Calculated properties

DFT-PBEsol run on Fe3CoB4 (space group Cm) finished: average distance from Co to its 7 nearest neighbors = 2.100 Å
DFT-HSE06 run on ordered W0.5Mo0.5STe, neutral tungsten monovacancy in a sheet, cell size N_atoms = 36 (remark: doubtful) finished: conduction band minimum below the vacuum level = 4.18 eV
r2SCAN+D3(BJ)-ATM run on SrSnO3 (space group Imma), Mo substituting for Sn, 1 in 8 (remark: doubtful: differences from other cells or methods may come from unequal k-meshes, smearings or other settings) finished: highest spin magnetic moment among all atomic sites = 1.227 μB
DFT-r2SCAN run on orthorhombic intermetallic NiAg2Cu5 (space group Pmmm), lithium incorporated on the copper sublattice (next to 2 Ag and 10 Cu), site fraction 1/20 finished: unit cell dimension a = 2.690 Å, cell length b = 5.304 Å, unit-cell edge length c = 7.236 Å, mean dopant–neighbour distance over the 12 closest atoms = 2.695 Å, volume change per atom = 0.591 %
optPBE-vdW run on orthorhombic intermetallic TaMo3 (space group Immm) finished: DOS near EF (about ±0.4 eV) = 0.532 states/eV per atom
DFT-PBEsol run on orthorhombic cobalt nickel boride (CoNiB) (space group Fdd2), aluminum incorporated on the cobalt sublattice, site fraction 1/8 finished: DOS near EF (about ±0.4 eV) = 0.701 states/eV per atom
DFT-r2SCAN run on monoclinic intermetallic Sc4Ir2CoNi (space group C2/m) finished: unit cell dimension a = 7.776 Å, cell length b = 4.492 Å, unit-cell edge length c = 7.772 Å, mass per unit volume = 8.845 g cm⁻³, average distance from each atom to its closest neighbor = 2.737 Å, average distance from Sc to its 8 nearest neighbors = 2.750 Å
HISS run on trigonal ordered Mg0.5Zn0.5O (space group P3m1) finished: theoretical Eg = 4.50 eV [lab value: Mg0.5Zn0.5O (alloy, P63mc): band gap 4.5 eV (film)]